First-principles data

## CoC2N2S2, two-dimensional (2D) nanosheet
DFT (PBE) results
total magnetic moment per atom: 0.1 Bohr magnetons per atom

## orthorhombic CoPdB (#69), same cell size and shape as CoNiB
WC results
total magnetic moment per atom: 0.1 Bohr magnetons per atom

## monoclinic NaMn3O2F6 (#14)
PBE+U results
total magnetic moment per atom: 1.0 Bohr magnetons per atom

## TiTaO4 (P-4m2), on the lattice of ScTaO4
rSCAN results
total magnetic moment per atom: 0.2 Bohr magnetons per atom

## tetragonal MnCuZnAl (#99), +3.38% shear deformation between [100] and [001]
DFT (PBE) results
total magnetic moment per atom: 0.6 Bohr magnetons per atom

## cubic Pb2FeNbO6 (#225), AFM, alternating (001) planes
DFT (PBE) results
total magnetic moment per atom: 0.0 Bohr magnetons per atom

## tetragonal Ba2CoZnS4 (#123)
optB86b-vdW results
remark: doubtful
total magnetic moment per atom: 0.2 Bohr magnetons per atom

## cubic Sr2MgIrO6 (#225)
DFT (PBE) results
remark: not the ground state
total magnetic moment per atom: 0.2 Bohr magnetons per atom

## rhombohedral Co3PtPd8Ni4 (#160), 16 GPa
DFT (PBEsol) results
total magnetic moment per atom: 0.7 Bohr magnetons per atom

## tetragonal ZrTiCu2 (#99), ε_biax = +0.5% in the (001) plane
DFT (PBEsol) results
remark: doubtful
total magnetic moment per atom: 0.2 Bohr magnetons per atom

## cubic La2RuAlO6 (#225)
DFT (PBE) results
total magnetic moment per atom: 0.1 Bohr magnetons per atom

## tetragonal Fe2Co3Pt7Cu2 (#99)
DFT (PBEsol) results
total magnetic moment per atom: 1.0 Bohr magnetons per atom

## AuMnS2 (R-3m)
DFT (PBEsol) results
total magnetic moment per atom: 0.0 Bohr magnetons per atom

## hexagonal Ta4MnS8 (#194), (0001) biaxial strain, ε_∥ = +2.4%, ε_⊥ = 0
DFT (PBE) results
total magnetic moment per atom: 0.3 Bohr magnetons per atom

## monoclinic SrCoSi2O6 (#15)
DFT (r2SCAN) results
total magnetic moment per atom: 0.3 Bohr magnetons per atom

## tetragonal BaYMn2O5 (#123), ferromagnetic configuration
DFT (PBEsol) results
total magnetic moment per atom: 0.9 Bohr magnetons per atom
experimental value: BaYMn2O5 (P4/nmm): saturation moment per atom 0.1056 μB (powder, magnetization)

## orthorhombic chromium(III) vanadate, under uniaxial strain of -1% in the [001] direction
hybrid DFT (HSE06) results
total magnetic moment per atom: 0.5 Bohr magnetons per atom

## Li3Ru3PdO8 (R-3m)
DFT (r2SCAN) results
total magnetic moment per atom: 0.2 Bohr magnetons per atom

## MnRh2Ti (Fm-3m)
DFT (PBE) results
total magnetic moment per atom: 1.2 Bohr magnetons per atom

## CdCu3O4 (P3m1)
PW91 results
total magnetic moment per atom: 0.0 Bohr magnetons per atom

## cubic K2HgNiF6 (#225)
DFT (r2SCAN) results
total magnetic moment per atom: 0.0 Bohr magnetons per atom

## cubic Cu2CoGa (#225)
DFT (PBEsol) results
total magnetic moment per atom: 0.2 Bohr magnetons per atom

## tetragonal MnFe2Ni9 (#123), ε_biax = -1% in the (001) plane
DFT (PBEsol) results
total magnetic moment per atom: 1.2 Bohr magnetons per atom

## tetragonal barium manganese arsenide (BaMn2As2) (#139)
DFT-LDA results
total magnetic moment per atom: 0.0 Bohr magnetons per atom

## orthorhombic MnFePtNi (#47)
DFT (PBEsol) results
total magnetic moment per atom: 1.8 Bohr magnetons per atom

## CoH (Fm-3m)
DFT (PBE) results
total magnetic moment per atom: 0.6 Bohr magnetons per atom

## cubic Pb2HfRuO6 (#225), under uniaxial strain of +0.75% in the [110] direction
DFT (PBEsol) results
total magnetic moment per atom: 0.2 Bohr magnetons per atom

## orthorhombic VPF (#65)
DFT (PBE) results
remark: not the ground state
total magnetic moment per atom: 0.4 Bohr magnetons per atom

## cubic Li6MnCl8 (#225)
DFT-LDA results
total magnetic moment per atom: 0.3 Bohr magnetons per atom

## orthorhombic Ti2TaVO8 (#35)
DFT (PBEsol) results
total magnetic moment per atom: 0.2 Bohr magnetons per atom

## trigonal InScMn2O6 (#164), ε_biax = -2.4% in the (0001) plane
DFT (PBEsol) results
total magnetic moment per atom: 0.7 Bohr magnetons per atom

## tetragonal Ba2GaFeO4F2 (#139)
DFT (PBE) results
total magnetic moment per atom: 0.4 Bohr magnetons per atom